1. ordered W0.75Mo0.25S2 [P-6m2], at 8 GPa: PBE+D3(BJ) dilatation ΔV/V -9.326 %
2. Nb4SiTe4, sheet: PBE0@PBE (remark: doubtful: the step to a band edge, which was taken from another method's bands, may not hold here) CBM depth below vacuum 4.36 eV
3. Al2Ge2Te5 [P-3m1]: DFT (LDA) V/N 26.1 Å³/atom
4. NbSi4TiW2 [Pmm2], +2.4% [100] uniaxial strain, lateral dimensions fixed: DFT-PBE mean nearest-neighbour distance 2.594 angstrom, distance from silicon to the closest atom in its first coordination shell 2.565 angstrom, distance from silicon to the furthest atom in its first coordination sphere 3.089 angstrom
5. O5SnW [I4mm]: revTPSS calculated lowest direct bandgap 2.267 eV
6. M'-YTaO4 [P2/c], +4.5% shear strain between [010] and [100]: SevenNet-0 (machine-learned potential) strain energy 4.613 meV per atom, tangential stress 2.567 GPa
7. α-pentatantalum trisilicide, biaxially strained by -1.6% in the (001) plane: DFT-r2SCAN lattice constant a 6.425 angstrom, cell length c 12.02 angstrom, D_calc 13.24 g/cm³, mean nearest-neighbour distance 2.538 angstrom, distance from silicon to the closest atom in its first coordination shell 2.356 angstrom, distance from silicon to the furthest atom in its first coordination sphere 3.006 angstrom [experiment: unstrained Ta5Si3 (I4/mcm): a = 6.517, c = 11.873 Å (diffraction), density = 13.06 g/cm³ (given as specific gravity)]
8. VSiC2 [P63mc]: DFT-PBEsol V/N 10.9 Å³/atom
9. Ti3Mo5CN7 [Cm]: PET-OMAD-S (machine-learned potential) formation enthalpy -0.95 eV/atom
10. rocksalt silver(I) chloride [Fm-3m], uniaxial strain ∥ [110]: -0.75%: GFN1-xTB (tight binding) (remark: doubtful) hole effective mass mh* harmonically averaged over directions 0.937 m0
11. Hf2WVO8 [C2/m], -2% biaxial strain in the (001) plane: DFT-PBE lattice constant a 9.413 angstrom, lattice parameter b 6.143 angstrom, cell length c 4.919 angstrom, D_calc 8.404 g/cm³, mean nearest-neighbour distance 1.997 angstrom, distance from tungsten to the closest atom in its first coordination shell 1.950 angstrom
12. MoTi [Cmmm], +3.6% [100]/[010] shear strain: rSCAN D(E) averaged from about 0.2 eV below to about 0.2 eV above EF 1.107 states/eV per atom, average electron speed at the Fermi level 4.630 10⁵ m/s, strain energy 3.076 meV per atom, tangential stress 1.775 GPa
13. O5WZr [I4mm]: DFT-PBE (remark: doubtful) hole effective mass mh* harmonically averaged over directions 1.573 m0
14. PtAgCu4 [Pm], -0.5% biaxial strain in the (001) plane: DFT-PBEsol V/N 12.8 Å³/atom
15. Ti2CN [Cmmm], +4.5% shear strain between [100] and [010]: DFT-r2SCAN mean nearest-neighbour distance 2.093 angstrom, distance from titanium to the closest atom in its first coordination shell 2.078 angstrom, distance from titanium to the furthest atom in its first coordination sphere 2.235 angstrom
16. mercury thiogallate [Ama2]: PET-MAD-S 1.6+D3(BJ) (machine-learned potential) bulk modulus B 45 GPa [experiment: HgGa2S4 (defect chalcopyrite, I-4): bulk modulus = 48.1 GPa (powder, high-pressure experiment)]
17. BaMn2O6Sr [P4/mmm]: rSCAN (remark: not the ground state; doubtful: it includes the strain energy of another functional's geometry) formation enthalpy -2.53 eV/atom
18. Nb2Ru3Ta [P4/mmm]: PW91 (remark: doubtful: it includes the strain energy of another functional's geometry) formation enthalpy -0.25 eV/atom
19. Mn2CuCoGe2 [P-6m2], -0.8% uniaxial strain along [1-100]: MACE-MPA-0 (machine-learned potential) strain energy 0.475 meV per atom, applied uniaxial stress (σ > 0 for tension) -1.460 GPa
20. Hf2S3Se [P3m1]: DFT-HSE06 calculated Eg 1.21 eV
21. BiCuOTe [P4/nmm], biaxially strained by +1% in the (100) plane: PET-OMat-S (machine-learned potential) V/N 20.2 Å³/atom
22. O6Pb2SnTi [P4/mmm]: SevenNet-l3i5 (machine-learned potential) wavenumber of the lowest-lying optical phonon at the Brillouin zone centre (negative if imaginary) -230.7 cm^-1
23. As2Ga3P [Cc], biaxially strained by +2.25% in the (010) plane: GW (G0W0@PBE) calculated lowest direct bandgap 1.227 eV
24. AuLi2Sn [F-43m]: DFT-r2SCAN V/N 17.0 Å³/atom [experiment: volume = 16.68 Å³/atom (diffraction)]